First-principles data

According to WC, ordered Mg₀.₂₅Zn₀.₇₅O (Amm2, #38) has a computed band gap of 1.2 eV. In experiments on Mg0.25Zn0.75O (alloy, wurtzite, P63mc), the band gap is 3.8 eV (film, 300 K, optical absorption).

According to PET-MAD-S 1.6 (machine-learned potential), the neutral point defect Va_Si (site 1 of 4) in GeSi₄C (Imm2, #44) (30-atom cell, from the pure elements) has a ΔE_f of 1.5 eV.

According to PBEsol, ZnSiO₃ (zinc metasilicate) (C2/m, #12) has a volume of 9 Å3/atom. Measurements on ZnSiO3 (C2/c) find a volume of 11.05 Å³/atom (diffraction).

At the LDA level, the neutral point defect Al_As (site 2 of 2) in ordered Al₀.₅Ga₀.₅As₀.₅Sb₀.₅ (Pm, #6) (32-atom cell, from the pure elements) shows a ΔE_f of 2.2 eV.

According to r2SCAN, a neutral Ag vacancy in AuAgTe4 (P2/c) (24-atom cell) has a mean outward relaxation of the nearest neighbours around the defect of -0.063 Å and a max. displacement of host atoms of 0.185 Å.

At the PBE+D3(BJ) level, a sheet of Hf2TiS6 (C2/m) (2 layers) shows a hole conductivity effective mass (directional harmonic mean) of 0.222 m_0.

At the PBEsol level, the (11-20) surface of RhF3 (R-3c) (7.3 Å film) shows a surface energy σ of 1.2 J/m2.

According to LDA, the (101) facet of rutile germanium oxide (4.8 Å film) has an ionization energy of 9.1 eV.

According to LDA, the indium gallium aluminum phosphide InGaAlP₃ (P3m1, #156) has a computed largest energy gap near the Fermi level of 0.937 eV and a computed occupied-unoccupied gap of 0.937 eV.

According to PBEsol, a (111) film of Pt (about 14 Å thick, with Cu for the outermost Pt) has a work function φ of 4.8 eV.

According to PBE0@PBE, the (010) facet of ordered Al₀.₇₅Ga₀.₂₅P (Cm, #8) (7.7 Å film) has a computed band gap of 3.2 eV.

According to WC, the (112̄0) facet of ordered CdS₀.₅Se₀.₅ (R3̄m, #166) (7.8 Å film) (remark: doubtful: the gap is so narrow that the bands may be crossed or inverted) has a computed band gap of 0.1 eV.

According to LDA, the (101̄0) facet of wurtzite aluminium nitride (P6₃mc, #186) (16.2 Å film) (remark: doubtful: it includes the strain energy of another functional's geometry) has a surface energy σ of 2.4 J/m2.

At the PBE level, the (100) facet of ordered Mg₀.₆Zn₀.₄O (C2/m, #12) (4.3 Å film) shows a work function φ of 5.3 eV.

According to r2SCAN, the neutral point defect P_Ga in ordered In₀.₅Ga₀.₂₅Al₀.₂₅P (R3m, #160) (32-atom cell) (remark: doubtful) has a total spin moment per cell of 0.187 μB and a largest local spin magnetic moment μ_spin of 0.025 μB.

According to PBE, the (001) facet of α-PbO2-type stannic oxide (10.5 Å film) (remark: doubtful: it includes the strain energy of another functional's geometry) has a surface energy σ of 1.3 J/m2.

According to LAK, GaAl₅Sb₅As (Pmm2, #25) (remark: doubtful: it includes the strain energy of another functional's geometry) has a heat of formation of -0.3 eV per atom.

According to LDA, an isolated sheet of tantalum palladium selenide Ta₂PdSe₆ (C2/m, #12) (2 layers) has a work function φ of 5.4 eV.

At the PBEsol level, a neutral Bi-on-Ni antisite in NiAs-type NiBi (P63/mmc) (32-atom cell, Ni-rich) shows a ΔE_f of 2.4 eV.

At the revPBE level, a (0001)-oriented film of Sb (elemental antimony) (about 7 Å thick, with Sn for the outermost Sb) shows a computed band gap of 0.0 eV.

At the HSE06@PBE level, the (100) facet of indium gallium telluride InGaTe₅ (I4̄, #82) (15.9 Å film) shows a computed lowest direct band-gap energy E_dir of 1.654 eV.

According to PBE, Ti substituting for Sc (site 1 of 2) in Sc3In2N5 (C2/m) (16.7% Ti) has an a-axis length of 10.74 Å, a b-axis lattice constant of 3.245 Å, a c-axis lattice parameter of 7.918 Å, a mean distance between the dopant and its 6 nearest neighbours of 2.195 Å and a ΔV_atom/V_atom of -1.343 %.

According to PBEsol, a (001)-oriented film of NiS (nickel monosulfide) (about 14 Å thick) has an a-axis length of 3.291 Å, a ⟨d_NN⟩ of 2.201 Å and a thickness t measured between outermost atomic centres of 12.76 Å.

At the PBE level, the (010) facet of β-digallium triselenide (6.0 Å film) shows a CBM depth below vacuum of 4.2 eV.